First-principles data

Ge3Si [P-4m2] | DFT (PBEsol) | a: 3.977 Å | lattice parameter c: 5.609 Å | ρ: 4.604 g/cm^3 | mean NN distance: 2.424 Å | minimum first-shell coordination distance d_min of Ge: 2.415 Å | maximum distance from Ge to its first-shell neighbors: 2.452 Å
RbK5P2 [P3m1], +1.5% biaxial strain in the (0001) plane | hybrid DFT (HSE06) | a: 5.801 Å | lattice parameter c: 10.17 Å | ρ: 1.921 g/cm^3 | mean NN distance: 3.334 Å | minimum first-shell coordination distance d_min of K: 3.277 Å | maximum distance from K to its first-shell neighbors: 3.795 Å
La2YSn [P4/mmm] | DFT (r2SCAN) | a: 4.857 Å | lattice parameter c: 5.206 Å | ρ: 6.564 g/cm^3 | mean NN distance: 3.434 Å
Cs2Li3At5 [C2/m] | hybrid DFT (HSE06) | a: 17.27 Å | unit cell dimension b: 4.863 Å | lattice parameter c: 11.33 Å | ρ: 5.158 g/cm^3 | mean NN distance: 3.087 Å | angle between the a and c axes of the conventional cell: 115.2 °
tetragonal lanthanum vanadate | DFT (r2SCAN) | a: 7.467 Å | lattice parameter c: 6.544 Å | ρ: 4.621 g/cm^3 | mean NN distance: 1.838 Å; vs experiment: a = 7.458, c = 6.542 Å (X-ray diffraction)
GaAl3SbAs3 [No. 156] | DFT (r2SCAN) | a: 4.088 Å | lattice parameter c: 13.51 Å | ρ: 4.224 g/cm^3 | mean NN distance: 2.487 Å
Ba2SrAs2 [No. 164], (0001) plane strained biaxially by +1.5% | hybrid DFT (HSE06) | a: 5.535 Å | lattice parameter c: 6.982 Å | ρ: 4.590 g/cm^3 | mean NN distance: 3.310 Å | minimum first-shell coordination distance d_min of As: 3.260 Å | maximum distance from As to its first-shell neighbors: 3.535 Å
MgNiO2 [No. 141] | hybrid DFT (HSE06) (remark: not the ground state) | a: 4.194 Å | lattice parameter c: 8.367 Å | ρ: 5.189 g/cm^3 | mean NN distance: 2.090 Å | minimum first-shell coordination distance d_min of Ni: 2.096 Å | maximum distance from Ni to its first-shell neighbors: 2.097 Å
AlCl3 (aluminum chloride) [No. 148], at 3 GPa | r2SCAN+D3(BJ) | a: 5.801 Å | lattice parameter c: 16.46 Å | ρ: 2.769 g/cm^3 | mean NN distance: 2.300 Å; vs experiment: AlCl3 (monoclinic, C2/m) at ambient pressure: density = 2.48 g/cm³ (calculated from crystal structure)
MgCd2O3 [No. 164] | DFT (r2SCAN) | a: 3.202 Å | lattice parameter c: 8.027 Å | ρ: 6.923 g/cm^3 | mean NN distance: 2.249 Å
ZrVI6 [No. 162], at 8 GPa | r2SCAN+D3(BJ) (remark: not the ground state) | a: 6.543 Å | lattice parameter c: 6.314 Å | ρ: 6.409 g/cm^3 | mean NN distance: 2.751 Å | minimum first-shell coordination distance d_min of Zr: 2.794 Å | maximum distance from Zr to its first-shell neighbors: 2.794 Å
VRh3Ga2 [No. 123] | DFT (r2SCAN) | a: 2.855 Å | lattice parameter c: 9.931 Å | ρ: 10.24 g/cm^3 | mean NN distance: 2.597 Å
PbO2 (lead dioxide) [No. 58] | DFT (PBEsol) | a: 4.983 Å | unit cell dimension b: 5.008 Å | lattice parameter c: 3.410 Å | ρ: 9.334 g/cm^3 | mean NN distance: 2.174 Å | minimum first-shell coordination distance d_min of Pb: 2.174 Å; vs experiment: PbO2 (tetragonal, P42/mnm): density = 9.37 g/cm³
CoSn2 (cobalt distannide) [No. 140], uniaxial strain ε = -1.5% along [110] | DFT (r2SCAN) | a: 6.276 Å | lattice parameter c: 5.447 Å | ρ: 9.176 g/cm^3 | mean NN distance: 2.701 Å | minimum first-shell coordination distance d_min of Co: 2.691 Å | maximum distance from Co to its first-shell neighbors: 2.724 Å; vs experiment: unstrained CoSn2 (I4/mcm): a = 6.362 Å (295 K, X-ray diffraction)
HfZr3B4 [Cm] | DFT (r2SCAN) | a: 7.092 Å | unit cell dimension b: 6.491 Å | lattice parameter c: 4.983 Å | ρ: 7.675 g/cm^3 | mean NN distance: 2.219 Å | angle between the a and c axes of the conventional cell: 110.8 °
Hf2CSn MAX phase [No. 194] | DFT (r2SCAN) | a: 3.334 Å | lattice parameter c: 14.39 Å | ρ: 11.69 g/cm^3 | mean NN distance: 2.475 Å | minimum first-shell coordination distance d_min of Hf: 2.281 Å | maximum distance from Hf to its first-shell neighbors: 2.281 Å; vs experiment: a = 3.32, c = 14.38 Å (MAX phase), density = 11.8 g/cm³